According to DFT-PBEsol, CuInF4 [C2/m] (-1.6% biaxial strain in the (001) plane) has a volume of 13.8 A^3/atom.
At the DFT-PBEsol level, Fe3Pt4Ni5 [Pmmm] (+2.4% uniaxial strain along [001]) shows a volume of 12.4 A^3/atom.
According to PBEsol+D3, CdZnAsBr [R3m] has a volume of 26.0 A^3/atom.
According to PBE+D3(BJ), WMo3S8 [Cm] has a volume of 17.3 A^3/atom.
As measured, GeTe (Fm-3m) has a volume of 27.27 Å³/atom (diffraction). According to DFT-PBE, cubic GeTe [Fm-3m] has a volume of 27.2 A^3/atom.
At the WC level, RuPt [P4/mmm] (+1.6% (001) biaxial strain) shows a volume of 14.5 A^3/atom.
At the DFT-PBEsol level, HfZr2TaSi4 [Pmmm] (at 3 GPa) shows a volume of 16.5 A^3/atom.
According to SevenNet-l3i5 (machine-learned potential), Ru2IrCuAl4 [Pmmm] (+1.5% (100) biaxial strain) has a volume of 13.6 A^3/atom.
At the DFT-PBE level, Fe4O3F5 [Amm2] (-0.75% uniaxial strain along [010]) shows a volume of 11.4 A^3/atom.
According to PET-OMat-S (machine-learned potential), HfNbO4 [P-4m2] has a volume of 11.1 A^3/atom.
Experimentally, ZnS (P63mc) has a volume of 19.81 Å³/atom (4-layer polytype, diffraction). At the PET-OMat-S (machine-learned potential) level, 4H-ZnS [P6_3mc] (initially P63mc, polymorph 2) shows a volume of 20.2 A^3/atom.
Experiment gives TlPbI3 (Cmcm) a volume of 40.81 Å³/atom (diffraction). According to PET-OMAD-S (machine-learned potential), TlPbI3 [Pm-3m] has a volume of 47.0 A^3/atom.